Formula, Space group, System, Method, Calculated direct band gap [eV], experiment
HfPt₂S₆, #162, "2D slab, 2L", DFT-PBEsol, 1.362, -
thortveitite-type Mg₂As₂O₇(110) surface, -, 15.5 Å thin film, HSE03, 4.838, -
SnSiO4, Cmmm, "(010) surface, 16.3 Å film", DFT-r2SCAN, 2.308, -
BaTeO₃, #11, -, SCAN, 3.116, "smallest direct gap 3.8 eV (powder, diffuse reflectance)"
CsGaS₂-mC16, #15, -, DFT-PBE, 3.009, -
HfZrS₄, #10, "2D slab, 1L", PBE0+D3(BJ), 2.628, -
In₂PAs(112̄0) surface, #160, 10.6 Å thin film, DFT (LDA), 0.907, -
NbSeSBr2, P-1, "sheet, 1 layer", HSE06@PBE, 2.351, -
SnSSe, #8, -, DFT-HSE06, 1.508, -
shcherbinaite (V₂O₅), -, -, DFT-r2SCAN, 2.322, "smallest direct gap 2.3 eV (powder, diffuse reflectance)"
In2NAs, R3m, "(11-20) surface, 3.9 Å film", DFT-PBEsol, 1.504, -
GaAl₂PAs₂, #156, -, DFT (LDA), 1.350, -
CaMgSi(001) surface, #62, 4.1 Å thin film, DFT-PBE, 0.562, bulk CaMgSi (Pnma): band gap 0.26 eV (photoemission)
rock-salt NaCl, Fm-3m, "(110) surface, 21.8 Å film", PBE+D4, 4.362, bulk NaCl (Fm-3m): band gap 8.9 eV
KLaTi₂O₆(100) surface, #121, 10.9 Å thin film, HSE03, 3.668, -
SrSnN₂(100) surface, #129, 8.0 Å thin film, HSE03, 0.971, -
PbSO3, P21/m, "(010) surface, 10.6 Å film", DFT-PBE, 3.133, -
NaLiCl₂, #166, -, HSE06@PBE, 6.946, -
TiSiN₂O(010) surface, #9, 11.6 Å thin film, DFT-HSE06, 3.062, -
ScGaAlN₃(112̄0) surface, #156, 4.8 Å thin film, DFT-PBE, 1.475, -
SnO₂(0001) surface, #154, 6.3 Å thin film, DFT-r2SCAN, 1.957, "bulk SnO2 (rutile, P42/mnm): band gap 3.6 eV (single crystal)"
InGaS2, P3m1, "sheet, 4 layers", DFT-HSE06, 1.867, -
GaAlN₂(112̄0) surface, #156, 4.7 Å thin film, DFT-PBEsol, 1.605, -
SrZnO₂, #62, -, HSE06@PBE, 3.969, "SrZnO2 (Pnma): band gap 3.95 eV (nanostructure, optical absorption edge)"